First-principles data

compound & symmetry & functional & bulk modulus [GPa] & experiment \\
\hline
MgPtZn2 & I4/mmm & r²SCAN & 125 & - \\
CrMn3As4 & P2/m & r²SCAN & 64 & - \\
Hf4Co7Ge6 & Im-3m & r²SCAN & 175 & - \\
potassium tricyanomethide & P$\bar{1}$ & r²SCAN & 11 & - \\
Au1 Pd1 W1 & P4/nmm & r²SCAN & 203 & - \\
Bi2 O6 Te1 & P2$_{1}$/c & r²SCAN & 31 & - \\
zircon dysprosium orthovanadate & - & r²SCAN & 145 & bulk modulus 118 GPa (powder, high-pressure X-ray diffraction in boron nitride) \\
RuTeSe & P21/c & r²SCAN & 126 & - \\
lithium hexafluoroplatinate(IV) & P4$_{2}$/mnm & r²SCAN & 57 & - \\
Rb2SrV4O12 & P4/nbm & r²SCAN & 44 & - \\
Cr1 Pd9 Sc2 & P4/mmm & r²SCAN & 160 & - \\
MnV4S8 & P63/mmc & r²SCAN & 59 & - \\